- ZrO2 (P42/nmc, tetragonal): PET-OMat-S+D3(BJ) (machine-learned potential) average volume per atom 11.3 Å3/atom [experiment: volume 11.13 Å³/atom (diffraction)]
- beta-V2O5 (P21/m, monoclinic): PET-MAD-S 1.6+D3(BJ) (machine-learned potential) average volume per atom 11.2 Å3/atom [experiment: V2O5 (Pmmn): volume 12.80 Å³/atom (292 K, diffraction)]
- Cd5MgS4Se2 (P-3m1, trigonal): HISS average volume per atom 20.5 Å3/atom
- Cu2CoIrS4 (Pm, monoclinic): LDA average volume per atom 16.3 Å3/atom
- Ca6Mg3Ag2Au (Cmmm): PET-OMAD-S (machine-learned potential) average volume per atom 26.7 Å3/atom
- MgAgAl (Cmcm): PET-OMAD-S (machine-learned potential) average volume per atom 18.2 Å3/atom
- Pd3In (Pm-3m, cubic), (111) biaxial strain, ε = -0.75%: HSE06 average volume per atom 15.9 Å3/atom
- ScInGa2N4 (P3m1, trigonal): LAK average volume per atom 13.6 Å3/atom